Calculated properties

| compound | symmetry | functional | result | lab value |
|---|---|---|---|---|
| Mg4NiO4(OH)2 | P-3m1 | r²SCAN+U+rVV10 | calculated least direct gap 4.10 eV | - |
| Cs2Cu2Te3 | P-1 | HSE06 | calculated least direct gap 1.31 eV; calculated band gap with spin-orbit coupling 0.94 eV; calculated least direct gap with spin-orbit coupling 1.19 eV | - |
| KHg2VBr8 | P-1 | r²SCAN+rVV10 | calculated least direct gap 0.90 eV; calculated band gap with spin-orbit coupling 0.88 eV | - |
| Cs2AgH3 | C2/c | HSE06 | calculated least direct gap 3.09 eV; calculated band gap with spin-orbit coupling 2.84 eV | - |
| NaCdCrCl6 | P-31c | HSE06 | calculated least direct gap 4.08 eV | - |
| NaHSe2 | P1 | HSE06 | calculated least direct gap 2.12 eV; calculated band gap with spin-orbit coupling 2.11 eV | - |
| Ba2RhH5 | I4mm | r²SCAN | calculated least direct gap 0.53 eV | - |
| Rb6OCl4 | R-3c | r²SCAN+rVV10 | calculated least direct gap 2.11 eV | - |
| BaB4S7 | Pmn2_1 | GW (G0W0 from r²SCAN) | calculated least direct gap 4.27 eV; quasiparticle weight at valence top 0.79; quasiparticle weight at conduction bottom 0.81; calculated band gap with spin-orbit coupling 4.26 eV; calculated least direct gap with spin-orbit coupling 4.26 eV | - |
| Cs2RbInCl4 | P2/m | r²SCAN+rVV10 | calculated least direct gap 3.67 eV | - |
| NaGdPdO3 | C2/m | HSE06 | calculated least direct gap 2.66 eV | - |
| SrTiAsO | P6_3mc | HSE06 | calculated least direct gap 1.14 eV | - |
| Tl2SrBr4 | C2/m | HSE06 | calculated least direct gap 3.99 eV; calculated band gap with spin-orbit coupling 3.74 eV; calculated least direct gap with spin-orbit coupling 3.74 eV | - |
| scheelite-type scandium orthovanadate | I4_1/a | GW (G0W0 from r²SCAN) | calculated least direct gap 4.11 eV; quasiparticle weight at valence top 0.73; quasiparticle weight at conduction bottom 0.73 | ScVO4 (I41/amd): optical gap = 3.49 eV (77 K, lowest band of the luminescence excitation spectrum) |
| KCaLaH6 | P-6 | r²SCAN | calculated least direct gap 3.72 eV | - |
| Na2PbPuSe4 | P2/m | HSE06 | calculated least direct gap 0.79 eV | - |
| YSnF7 | P21 | HSE06 | calculated least direct gap 7.50 eV; calculated band gap with spin-orbit coupling 7.50 eV; calculated least direct gap with spin-orbit coupling 7.50 eV | - |
| Rb2AsCl3F2 | P-1 | HSE06 | calculated least direct gap 4.51 eV; calculated band gap with spin-orbit coupling 4.27 eV | - |
| CaMn2O4 | Fddd | HSE06 | calculated least direct gap 3.58 eV | - |
| CsTlGeI4 | I4mm | HSE06 | calculated least direct gap 1.24 eV; calculated band gap with spin-orbit coupling 1.10 eV; calculated least direct gap with spin-orbit coupling 1.10 eV | - |
| Ca2AlTiSi2O9F | P1 | HSE06 | calculated least direct gap 5.28 eV; calculated band gap with spin-orbit coupling 5.24 eV | - |
| stannous sulfide | P-1 | HSE06 | calculated least direct gap 1.55 eV; calculated band gap with spin-orbit coupling 1.00 eV; calculated least direct gap with spin-orbit coupling 1.52 eV | SnS (orthorhombic layered, Pnma): band gap = 1.15 eV (80 K, optical absorption); SnS (orthorhombic, Pnma): smallest direct gap = 1.3 eV (bulk) |
| SrAg2SiF8 | P2/m | HSE06 | calculated least direct gap 4.08 eV; calculated band gap with spin-orbit coupling 4.04 eV | - |
| Ca4Te3Br2 | C2/m | HSE06 | calculated least direct gap 3.33 eV; calculated band gap with spin-orbit coupling 2.73 eV; calculated least direct gap with spin-orbit coupling 3.15 eV | - |
| RbLaO2 | P63/mmc | HSE06 | calculated least direct gap 5.03 eV; calculated band gap with spin-orbit coupling 4.95 eV | - |
| NaCaRuCl6 | P-31c | HSE06 | calculated least direct gap 2.19 eV | - |
| C4H6Ag2Mo4N6O13 | P-1 | HSE06 | calculated least direct gap 2.70 eV; calculated band gap with spin-orbit coupling 2.68 eV | - |
| Ca2CrO4 | Pna21 | HSE06 | calculated least direct gap 3.71 eV | - |
| AlTeI | C2/m | HSE06 | calculated least direct gap 2.43 eV; calculated band gap with spin-orbit coupling 2.13 eV; calculated least direct gap with spin-orbit coupling 2.14 eV | - |
| SrMg3GeN4 | I4_1/a | HSE06 | calculated least direct gap 3.53 eV; calculated band gap with spin-orbit coupling 3.42 eV | - |
| C14H10ClN3O3S | P-1 | HSE06 | calculated least direct gap 2.94 eV; calculated band gap with spin-orbit coupling 2.93 eV | - |
| C13H23BN2 | P2_1 | HSE06 | calculated least direct gap 5.24 eV; calculated band gap with spin-orbit coupling 5.22 eV | - |